First-principles data

PBEsol gives Sb substituting for Sn in SrSnF6 in P312 (1 in 6) a calculated widest gap in the density of states around E$_{F}$ of 3.753 eV and a calculated ε(lowest unoccupied) − ε(highest occupied) of 0.386 eV. r²SCAN gives a (11-20) film of LaYCu$_{2}$Si$_{2}$ (slab thickness of about 8 Å, indexed in the ordered cell, Cu atoms nearest the surface replaced with Ag) a calculated energy band gap of 0.0 eV. r²SCAN gives NiAs-type MgTe in P63/mmc an average volume per atom of 26 Å³ per atom. When MgTe (P63mc) is measured, the volume is 33.00 Å³/atom (diffraction). SevenNet-l3i5 (machine-learned potential) gives Pb substituting for Sn (site 3 of 3) in Sn3Ge2Si7 in P3m1 (1 in 9) a substitution energy E$_{sub}$ of 0.9 eV. r²SCAN predicts that the (110) surface of ScZr2Zn3 in P4/mmm (9.3 Å film) has a calculated energy band gap of 0.0 eV. r2SCAN+rVV10 predicts that a neutral O interstitial in ZrPd$_{14}$Au in P4/mmm (32 atoms per supercell, pure elements as reference) has a defect formation enthalpy ΔH$_{f}$ of 0.1 eV. BEEF-vdW predicts that ordered Cd$_{0.6}$Zn$_{0.4}$Se$_{0.2}$Te$_{0.8}$ (100) in I$\bar{4}$m2 (4.4 Å thick) has a calculated energy band gap of 1.6 eV. r²SCAN gives the (100) surface of Sn5SSe4 in C2/m (12.1 Å film) a calculated energy band gap of 0.9 eV. HSE06 gives SrMnF$_{6}$ in R$\bar{3}$m a calculated widest gap in the density of states around E$_{F}$ of 5.372 eV, a calculated ε(lowest unoccupied) − ε(highest occupied) of 5.372 eV and a largest local spin magnetic moment μ$_{spin}$ of 2.650 Bohr magnetons. r2SCAN+SOC predicts that YZrZn$_{2}$ (110) in P4/mmm (9.6 Å thick) has an E$_{vac}$ − E$_{F}$ of 3.5 eV. LDA gives a sheet of SiSe (silicon monoselenide) in Cmc2$_{1}$ (number of layers: 2) an electron affinity (EA) of 4.1 eV. r2SCAN+rVV10 predicts that a vanadium substitutional on Cd in chalcopyrite cadmium silicon phosphide (on 1 of 10 sublattice sites) has a substitution energy E$_{sub}$ of 0.5 eV. r²SCAN gives SrCaMg in P-1 an average volume per atom of 41 Å³ per atom. PBEsol predicts that BaFeNiP$_{2}$O$_{8}$ in R3 has a net magnetic moment μ of 0.5 μ_B/atom. r²SCAN gives Ti$_{6}$ZnAs$_{2}$ (10$\bar{1}$0) in P$\bar{6}$2m (5.9 Å thick) a specific surface energy of 2.1 J/m^2. r2SCAN+rVV10 gives Ni$_{2}$Cu$_{7}$ in P$\bar{3}$1m an average volume per atom of 11 Å³ per atom.